First-principles data

compound & space group & functional & remark & volume [Å³ per atom] & experiment \\
\hline
NaLiB2O4 & Pc, no. 7 & SevenNet-l3i5 (machine-learned potential) & - & 11.2 & - \\
AgAu & P63/mmc & GGA-PBE & - & 17.9 & - \\
zinc-blende GaAs & F-43m & DFT-LDA & - & 22.5 & volume = 22.59 Å³/atom (diffraction) \\
Fe3Co3Pd2PtNi3 & Pm, no. 6 & GGA-PBEsol & - & 11.8 & - \\
MgNiO2 & R-3m & rigid-ion Morse (force field) & - & 9.4 & - \\
CdHfO3 & R3c & vdW-DF2 & - & 13.7 & - \\
beta-InSe & P63/mmc & PBE+D4 & - & 29.7 & - \\
Os2P2NCl & Pc, no. 7 & SevenNet-l3i5+D3(BJ) (machine-learned potential) & - & 13.8 & - \\
MgCdSe2 & R3m, no. 160 & MACE-MPA-0+D3(BJ) (machine-learned potential) & - & 27.5 & - \\
InHF2 & P4/mmm, no. 123 & GGA-PBE & - & 16.8 & - \\
TiNbC2 & P4/mmm, no. 123 & SevenNet-l3i5 (machine-learned potential) & - & 10.9 & - \\
GaBNAs & Pmn2_1, no. 31 & GGA-PBEsol & - & 12.6 & - \\
Co3PdSi4 & R3, no. 146 & GGA-PBE & - & 11.7 & - \\
CdZnS2 & R3m, no. 160 & WC & - & 22.2 & - \\
ThPtPb & P-62m, no. 189 & GGA-PBEsol & - & 23.9 & - \\
NbAs & I41md & PET-OMat-S (machine-learned potential) & - & 17.9 & volume = 17.39 Å³/atom (diffraction) \\
Al4B4N4AsP3 & P-6m2, no. 187 & MACE-MPA-0+D3(BJ) (machine-learned potential) & doubtful: it relaxed to a cell whose proportions differ from the given one's by over 8% & 13.1 & - \\
zinc-blende InSb & F-43m & GGA-PBEsol & - & 34.7 & volume = 33.85 Å³/atom (diffraction) \\
SnSi2Ge3 & P3m1, no. 156 & GGA-PBEsol & - & 23.7 & - \\
CsKF2 & P4/mmm, no. 123 & DFT-LDA & - & 21.4 & - \\
ZnGeFe4O8 & F-43m, no. 216 & GGA-PBEsol & - & 10.5 & - \\
BaCaRe2H18 & P-3m1, no. 164 & PET-OMAD-S (machine-learned potential) & - & 8.9 & - \\
GaSbTe3 & R3m, no. 160 & DFT-LDA & - & 28.3 & - \\
TiAl2 & Cmmm, no. 65 & GGA-PBE & - & 15.9 & volume = 16.09 Å³/atom (diffraction) \\
MgAg & R-3m, no. 166 & PET-MAD-S 1.6 (machine-learned potential) & - & 18.8 & MgAg (Pm-3m): volume = 16.85 Å³/atom (diffraction) \\
NaLiCa2H2Si2O8 & P1 & GGA-PBE & - & 11.5 & - \\
LiBiO3 & R-3c, no. 167 & SevenNet-0 (machine-learned potential) & - & 12.7 & - \\
HfPtS4 & P2/m, no. 10 & PBE+D3(BJ) & - & 19.7 & - \\
Ta3MoGe4Si4 & I4mm, no. 107 & GGA-PBE & - & 15.3 & - \\
β-SnF2 & - & PET-OMat-S (machine-learned potential) & - & 19.4 & volume = 18.11 Å³/atom (diffraction) \\
Sn3GeO8 & I-42m & GGA-PBE & - & 11.3 & - \\
NbNi3 & Pmmn & GGA-PBEsol & - & 11.9 & volume = 12.32 Å³/atom (diffraction) \\